formula & space group & theory & remark & result & measured \\
\hline
KAgF3 & Pnma & HSE06 & - & largest atomic moment 0.58 μB; magnetisation 0.00 T; lead of parallel spins over the best other order -57 meV per magnetic atom & ordered moment = 0.47 μB (orthorhombic distorted perovskite, for Ag, 2 K, powder neutron diffraction) \\
trigonal V₄CP₃ & P-3m1, trigonal & r2SCAN & - & largest atomic moment 1.13 μB; magnetisation 0.00 T; size of the spin polarisation at Fermi level 0.00 %; lead of parallel spins over the best other order -41.2 meV per magnetic atom & - \\
hexagonal Bi₂CuMn₂ & P-6m2, hexagonal & r2SCAN & - & largest atomic moment 4.14 μB; magnetisation 0.88 T; size of the spin polarisation at Fermi level 5 %; lead of parallel spins over the best other order 99 meV per magnetic atom & - \\
perovskite KCuF3 & I4/mcm & r2SCAN & - & largest atomic moment 0.73 μB; magnetisation 0.00 T; lead of parallel spins over the best other order -52 meV per magnetic atom & ordered moment = 0.54 μB (tetragonal polytype, I4/mcm, for Cu) \\
tetragonal CoLa₂BaS₅ & I4/mcm, tetragonal & r2SCAN & - & largest atomic moment 2.26 μB; magnetisation 0.00 T; lead of parallel spins over the best other order -12 meV per magnetic atom & - \\
orthorhombic V₃Ni₂CuCa₂O₁₂ & Iba2, orthorhombic & r2SCAN+U & the magnetic order is undecided & largest atomic moment 1.69 μB; magnetisation 0.00 T; lead of parallel spins over the best other order -1 meV per magnetic atom & - \\
rhombohedral V₇O₁₂ & R-3, rhombohedral & r2SCAN & - & largest atomic moment 1.29 μB; magnetisation 0.70 T; size of the spin polarisation at Fermi level 100 %; lead of parallel spins over the best other order 36 meV per magnetic atom & - \\
monoclinic NiAg₂TeO₅ & C2/m, monoclinic & r2SCAN+U & the magnetic order is undecided & largest atomic moment 1.68 μB; magnetisation 0.00 T; lead of parallel spins over the best other order -1 meV per magnetic atom & - \\
monoclinic NiPbNa₂O₄ & C2/c, monoclinic & r2SCAN+U & - & largest atomic moment 1.68 μB; magnetisation 0.00 T; lead of parallel spins over the best other order -1 meV per magnetic atom & - \\
cubic MoCu₃O₆ & Pa-3, cubic & r2SCAN+U & - & largest atomic moment 0.67 μB; magnetisation 0.00 T; lead of parallel spins over the best other order -21 meV per magnetic atom & - \\
half-Heusler NiTiSb & - & r2SCAN+rVV10 & - & largest atomic moment 0.41 μB; magnetisation 0.00 T; size of the spin polarisation at Fermi level 0.00 %; lead of parallel spins over the best other order -7 meV per magnetic atom & - \\
trigonal VCrN₂ & P-3m1, trigonal & revTPSS & - & largest atomic moment 0.85 μB; magnetisation 0.00 T; size of the spin polarisation at Fermi level 0.00 %; lead of parallel spins over the best other order -32 meV per magnetic atom & - \\
hexagonal Au₅PtV₄N₂ & P-6m2, hexagonal & r2SCAN & the magnetic order is undecided & largest atomic moment 0.70 μB; magnetisation 0.00 T; size of the spin polarisation at Fermi level 0.00 %; lead of parallel spins over the best other order -7 meV per magnetic atom & - \\
cubic CoFe₂Mn & F-43m, cubic & r2SCAN & - & largest atomic moment 3.30 μB; magnetisation 2.55 T; size of the spin polarisation at Fermi level 74 %; lead of parallel spins over the best other order 92 meV per magnetic atom & - \\
rhombohedral Dy₆SbO₁₂ & R-3, rhombohedral & r2SCAN & 4f moments left out & largest atomic moment 0.40 μB & - \\
cubic In₄Nb & Im-3m, cubic & r2SCAN & the magnetic order is undecided & largest atomic moment 0.37 μB; magnetisation 0.00 T; size of the spin polarisation at Fermi level 0.00 %; lead of parallel spins over the best other order -1 meV per magnetic atom & - \\
monoclinic Pt₂Fe₂O₇ & C2/c, monoclinic & r2SCAN+U & - & largest atomic moment 3.83 μB; magnetisation 0.00 T; lead of parallel spins over the best other order -56 meV per magnetic atom & - \\
monoclinic AuNi₂AgCs₄O₈ & Cm, monoclinic & r2SCAN+U & the magnetic order is undecided & largest atomic moment 0.83 μB; magnetisation 0.06 T; lead of parallel spins over the best other order 0.0 meV per magnetic atom & - \\
hexagonal LiVS₂ (lithium vanadium disulfide) & P6₃/mmc, hexagonal & r2SCAN+rVV10 & - & largest atomic moment 1.26 μB; magnetisation 0.00 T; lead of parallel spins over the best other order -88 meV per magnetic atom & - \\
orthorhombic WVO₄ & Cmmm, orthorhombic & r2SCAN+U & - & largest atomic moment 1.55 μB; magnetisation 0.53 T; lead of parallel spins over the best other order 2 meV per magnetic atom & - \\
BaEuF4 & I41/amd & r2SCAN & the magnetic order is undecided & largest atomic moment 6.79 μB; magnetisation 0.76 T; lead of parallel spins over the best other order 0.0 meV per magnetic atom & - \\
monoclinic K₂Co₂S₃O₁₂ & P2₁, monoclinic & r2SCAN+U & the magnetic order is undecided & largest atomic moment 2.66 μB; magnetisation 0.00 T; lead of parallel spins over the best other order -2 meV per magnetic atom & - \\
hexagonal NbTe₂ (niobium ditelluride) & P6₃/mmc, hexagonal & r2SCAN+D4 & the magnetic order is undecided & largest atomic moment 0.63 μB; magnetisation 0.00 T; size of the spin polarisation at Fermi level 0.00 %; lead of parallel spins over the best other order -1 meV per magnetic atom & - \\
CuRhRuO4 & Imma & r2SCAN & - & largest atomic moment 0.96 μB; magnetisation 0.30 T; size of the spin polarisation at Fermi level 100 % & - \\